[DFT-r2SCAN] Ti4BC (space group Imma): volume = 14.0 Å³/atom
[MACE-MPA-0 (machine-learned potential)] γ-MgH2 (space group Pbcn), +0.8% uniaxial strain along [010]: volume = 10.1 Å³/atom [lab value: unstrained MgH2 (P42/mnm): volume = 10.27 Å³/atom (diffraction)]
[DFT-PBEsol] Pt6GaGe (space group I-42m): volume = 14.9 Å³/atom
[PET-OMAD-S+D3(BJ) (machine-learned potential)] SnPt4S10 (space group C2/m), under 1.5 GPa pressure: volume = 16.8 Å³/atom
[GAM] Co3Ni2GeSi4 (space group Amm2): volume = 10.6 Å³/atom
[HSE12] AuNi2InSn4 (space group P-3m1), (11-20)-plane biaxial strain: -1%: volume = 20.2 Å³/atom
[PET-MAD-S 1.6 (machine-learned potential)] CdZn4S3Se2 (space group I-4m2): volume = 21.8 Å³/atom
[DFT-PBEsol] Hf5Fe (space group C2/m), +1% axial strain in the [001] direction: volume = 19.4 Å³/atom
[SCAN] Co4NiCu (space group P3m1): volume = 10.6 Å³/atom
[rVV10] AtIBr2 (space group Cmc2_1): volume = 39.3 Å³/atom
[SOGGA] Rb2Ag2HfTe4 (space group C2/m): volume = 30.0 Å³/atom
[DFT-r2SCAN] LaMnAl6 (space group P4/mmm), ferromagnetic: volume = 19.6 Å³/atom
[MS-B86bl] Cd2Mg4Se3Te3 (space group P3m1): volume = 31.3 Å³/atom
[DFT-PBEsol] SrRuO3 (SRO) (space group Imma), (010)-plane biaxial strain: +2%: volume = 12.3 Å³/atom [lab value: unstrained SrRuO3 (Pnma): volume = 12.08 Å³/atom (diffraction)]
[rev-vdW-DF2] W2SSe3 (space group P3m1): volume = 19.9 Å³/atom
[DFT-PBEsol] Ba4TiRuO8 (space group Cmmm): volume = 14.9 Å³/atom